Computed values

Task: estimate the r2SCAN result for the Zn_Al defect in ScAlN₂ (R3̄m) (1/8 substitution).
Answer: lattice parameter a 3.050 angstrom, c-axis length 29.70 angstrom, mean dopant–neighbour distance over the 6 closest atoms 2.180 angstrom and volume change per atom 1.214 %

Task: estimate the PBE+D4 result for a sheet of δ-GaSe (P63mc) (2 layers).
Answer: electron affinity 3.90 eV
Experimentally, GaSe (phase not stated) has an electron affinity of 3.35 eV.

Q: What does PBEsol give for a (001)-oriented surface of Co₂SbAsSe₂ (P2₁) (11.6-Å-thick slab)?
A: The average nearest-neighbor distance is 2.335 angstrom, the vertical distance between the film's topmost and bottommost nuclei is 10.30 angstrom and the minimum distance between any two atoms is 2.250 angstrom.

Q: What does HSE06@PBE give for a (101̄0)-oriented surface of Cd₃MgZn₂O₆ (P31m) (15.2-Å-thick slab)?
A: The electron affinity is 4.80 eV.

Task: estimate the r2SCAN+rVV10 result for a two-dimensional (2D) nanosheet of orthorhombic germanium(II) selenide (2-layer-thick film).
Answer: electron affinity 3.62 eV
In the lab, GeSe (Pnma) shows an electron affinity of 4.27 eV (ionisation energy less the band gap).

Q: What does PBEsol+SOC give for a film, in (0001) orientation, of titanium (about 12 Å thick, with copper in place of the outermost titanium) (remark: doubtful)?
A: The DOS within ~0.2 eV of EF is 0.585 states/eV per atom.

Task: estimate the revPBE result for a (112̄0)-oriented surface of Pb₂SSe (R3̄m) (4.2-Å-thick slab).
Answer: electron affinity 3.01 eV

Task: estimate the PBE result for the (001) surface of ZrTi2N3 (Immm) (9.3 Å film).
Answer: average nearest-neighbor distance 2.105 angstrom, vertical distance between the film's topmost and bottommost nuclei 7.732 angstrom and minimum distance between any two atoms 2.035 angstrom